Calculated properties

Q: What does MACE-MPA-0 (machine-learned potential) give for HfCo4Ge6 in I-42m, tetragonal (-0.5% [110] uniaxial strain)?
A: The volume per atom is 14.8 Å³ per atom.

Task: estimate the HSE06 hybrid DFT result for tilasite (CaMgAsO4F).
Answer: volume per atom 12.3 Å³ per atom
Experiment gives CaMgAsO4F (C2/c) a volume of 12.11 Å³/atom (diffraction).

Q: What does MACE-MPA-0 (machine-learned potential) give for Ni5Al in Pmmn, orthorhombic?
A: The volume per atom is 11.2 Å³ per atom.

Q: What does DFT (PBEsol) give for Sc3Co2Ga in P4/mmm, tetragonal (moments aligned ferromagnetically)?
A: The volume per atom is 15.8 Å³ per atom.